Computed values

PET-MAD-S 1.6 (machine-learned potential) gives trigonal cadmium sulphide (CdS) (space group P3m1) a volume of 25.4 Å³/atom. When CdS (F-43m) is measured, the volume is 24.81 Å³/atom (diffraction).

r2SCAN meta-GGA gives triclinic C₆H₆BIO₂ (space group P-1) a calculated band gap of 3.70 eV.